compound & space group & system & theory & remark & theoretical energy gap [eV] & measured \\
\hline
Zr2Au3 & P4/nmm & - & r2SCAN+SOC & - & 0.00 & - \\
TiNiGa & P-62m & -0.5% biaxial strain in the (10-10) plane & HSE06 & - & 0.00 & - \\
ordered Zr$_{0.5}$Ti$_{0.5}$O$_2$ & C2 & +1.5% biaxial strain parallel to (001) & evGW0@PBEsol & - & 5.09 & unstrained Zr0.5Ti0.5O2 (alloy, Pbcn): band gap = 3.65 eV (diffuse reflectance at room temperature) \\
Ag2S & Cmcm & - & HSE06 & doubtful: it relaxed to a cell whose proportions differ from the given one's by over 8% & 1.90 & Ag2S (P21/c): band gap = 1.1 eV (approximate value) \\
Ca$_2$ScWS$_3$O$_3$ & P1 & - & r²SCAN & doubtful: a missing or small moment may come from starting with too little spin, or none & 0.00 & - \\
In$_4$Al$_2$As$_3$Sb$_3$ & P3m1 & in the In$_4$Ga$_2$As$_3$Sb$_3$ lattice & optB86b-vdW & - & 0.00 & - \\
Mg2YSi2 & I4/mmm & - & PBEsol & - & 0.00 & - \\
Na2MnSnBr6 & R3 & - & HISS & - & 3.65 & - \\
zinc-blende Si$_{0.5}$Ge$_{0.5}$ & - & - & LDA & - & 0.45 & Si0.5Ge0.5 (alloy, amorphous): optical gap = 1.43 eV (film, hydrogenated a-Si,Ge:H, about 50 at.% Ge, magnetron sputtered, Tauc plot) \\
AuPbBi & F$\bar{4}$3m & - & WC & - & 0.00 & - \\
Ag2Ga2SeSTe2 & C2 & +0.5% biaxial strain in the (001) plane & evGW0@r2SCAN & - & 1.42 & - \\
Ti3C2N & P-3m1 & - & HSE12s & - & 0.00 & - \\
ordered Mg$_{0.5}$Cd$_{0.5}$SnSb$_{0.5}$As$_{1.5}$ & Cm & - & r2SCAN+rVV10 & - & 0.00 & - \\
CaPtAs$_2$O$_8$ & C2/m & - & LDA & - & 1.36 & - \\
Ti$_4$CoP & I422 & - & r2SCAN+SOC & - & 0.00 & - \\
ordered Ga$_{0.75}$Al$_{0.25}$Sb$_{0.5}$As$_{0.5}$ & Amm2 & - & HSE06 & - & 0.77 & - \\
MgSnN$_2$ & I$\bar{4}$2d & - & GLLB-SC & - & 2.45 & MgSnN2 (alloy, Fm-3m): band gap = 2.3 eV \\
ordered Mg$_{2.5}$Cd$_{0.5}$Zn$_2$Sn & I4/mmm & +2.4% (001) biaxial strain, out-of-plane dimension fixed & HSE06 & - & 0.00 & - \\
hexagonal delafossite ScCuO$_2$ & - & uniaxial strain ε = -1% along [1$\bar{1}$00] & HSE06 & - & 3.65 & unstrained ScCuO2 (phase not stated): band gap = 3.5 eV \\
LaZn3Ga & I4mm & - & HISS+SOC & - & 0.00 & - \\
Al$_3$Ga$_3$P$_4$As$_2$ & P3m1 & - & HSEsol & - & 1.76 & - \\
TlInCl$_3$ & R3 & +0.75% biaxial strain parallel to (0001) & HSE06 & - & 2.73 & - \\
CaYCuZn & F-43m & - & HSE06 & - & 0.00 & - \\
zinc-blende BP & F$\bar{4}$3m & uniaxial strain ε = +2% along [110] & LDA (VWN) & - & 0.97 & unstrained BP (F-43m): band gap = 2.0 eV (300 K) \\